How well do first-principles methods describe C5H5NO2 (P212121)?

Volume
- calculated, r2SCAN+rVV10: 9.42 Å³/atom
- measured: 10.00 Å³/atom (298 K, diffraction)